DFT results

Within WC, the rhombohedral Cu1 Zn1 (10-10) surface (space group R-3m) (5.3 Å thick) (remark: doubtful) is found to have a density of states within about 0.2 eV of the Fermi level of 0.339 states/eV per atom.
Within PET-OMat-S (machine-learned potential), the (11-20) surface of NaYbS2 (space group R-3m) (5.8 Å film) is found to have a surface energy of 0.90 J/m².
The (11-20) surface of PbSnSTe (space group R3m) (4.4 Å film) was studied in PBE, where its electron affinity equals 3.43 eV.
A sheet of Bi4SeS5 (space group Pm) (2 layers) was studied in HSE06@PBE, where its computed band gap equals 1.10 eV.
Within PBEsol, the (110) surface of C (space group Fd-3m) (5.0 Å film, hydrogen-capped) is found to have a computed smallest direct gap of 2.359 eV. When bulk C (diamond, Fd-3m) is measured, the smallest direct gap is 7.3 eV.
cubic Ag4 Mg3 Sc1 (space group Im-3m) was studied in PET-MAD-S 1.6 (machine-learned potential), where its shear modulus (Hill average) equals 29.76 GPa, its Young's modulus (Hill average) equals 78.20 GPa, its highest zone-centre vibration of the computed cell equals 249.1 cm⁻¹, its energy of mixing from ScAg and MgAg in the Pm-3m structure equals 33.49 meV/atom, its Poisson's ratio (Hill average) equals 0.314 and its longitudinal speed of sound in a polycrystal equals 4.239 km/s.
A sheet of MgSn2GeO4 was studied in r2SCAN (remark: doubtful), where its ionization energy equals 5.57 eV.
Within PBE+D3(BJ), trigonal As1 Br1 Pt1 (space group P3m1) is found to have a formation energy of -0.33 eV per atom.
rhombohedral Li1 Na1 O6 Ta2 (space group R3) was studied in LDA (remark: doubtful), where its hole mass (harmonic mean over directions) equals 2.180 m_e.
Within PET-OMat-S (machine-learned potential), ZrCo6Si5Ge (space group P6mm) is found to have a shear modulus (Hill average) of 120.7 GPa, a Young's modulus (Hill average) of 299.9 GPa, a highest zone-centre vibration of the computed cell of 469.6 cm⁻¹, an energy of mixing from ZrCo6Ge6 and ZrCo6Si6 in the P6/mmm structure of -7.604 meV/atom, a Poisson's ratio (Hill average) of 0.243 and a longitudinal speed of sound in a polycrystal of 7.193 km/s.
A neutral In-on-Sc antisite defect (site 2 of 3) in trigonal Ga1 In4 N8 Sc3 (space group P3m1) (48-atom simulation cell) was studied in r2SCAN, where its mean outward shift of the defect site's first shell of neighbours equals 0.065 Å and its largest shift of a host atom equals 0.130 Å.
the tetragonal Pb3 S1 Te2 (100) surface (space group I4/mmm) (4.5 Å thick) was studied in PBE, where its electron affinity equals 3.59 eV.
In incorporated on the Sn sublattice in rock-salt SnSe (1 out of 16) was studied in PBE (remark: doubtful), where its net spin moment of the cell equals 0.379 μB and its largest spin moment on one atom equals 0.048 μB.
Within revTPSS, the alpha-quartz SiO2 (0001) surface (9.1 Å thick) is found to have an electron affinity of 4.45 eV. Experiment gives SiO2 (phase not stated) an electron affinity of 0.9 eV.
Within r2SCAN, the tetragonal Au1 In2 Ni3 (100) surface (space group I4mm) (3.9 Å thick) is found to have a work function of 4.53 eV.
cubic Nb1 Ta1 (space group Pm-3m) was studied in r2SCAN, where its density of states within about 0.4 eV of the Fermi level equals 1.319 states/eV per atom, its shear modulus (Hill average) equals 51.66 GPa, its Young's modulus (Hill average) equals 142.2 GPa, its energy of mixing from Nb and Ta in the Im-3m structure equals 5.883 meV/atom, its Poisson's ratio (Hill average) equals 0.377 and its longitudinal speed of sound in a polycrystal equals 4.572 km/s.
Li2CuO2 (space group Immm) was studied in PBE, where its computed widest gap near the Fermi level equals 0.766 eV and its computed gap between filled and empty levels equals 0.000 eV.
A (001) film of CaO (about 14 Å thick, with Sr for the outermost Ca) was studied in RPBE, where its computed smallest direct gap equals 1.692 eV.
Within HSE06@PBE, the hexagonal Ge1 Si1 (10-10) surface (space group P63mc) (13.6 Å slab, dangling bonds saturated with H) is found to have an electron affinity of 3.42 eV.
the orthorhombic Al1 Cu1 Pt1 (010) surface (space group Ima2) (6.5 Å thick) was studied in PBE, where its work function equals 4.62 eV.
A two-dimensional crystal of orthorhombic GeS (space group Pnma) (1L) was studied in PBE0@PBE, where its electron affinity equals 2.69 eV. Measurements on GeS (Pnma) find an electron affinity of 4.11 eV (photoemission ionisation energy minus band gap).
Within rVV10, monoclinic Ge1 O12 Si3 Zr2 (space group P2) (remark: doubtful: it includes the strain energy of another functional's geometry) is found to have a formation energy of -2.85 eV per atom.
the orthorhombic Co1 Ge1 Ni1 Si1 (010) surface (space group Pmn21) (10.7 Å thick) was studied in PET-OMat-S (machine-learned potential), where its surface energy equals 1.85 J/m².
Within LDA, the orthorhombic In2 N5 Sc2 Y1 (010) surface (space group Imm2) (6.9 Å thick) is found to have an electron affinity of 3.38 eV.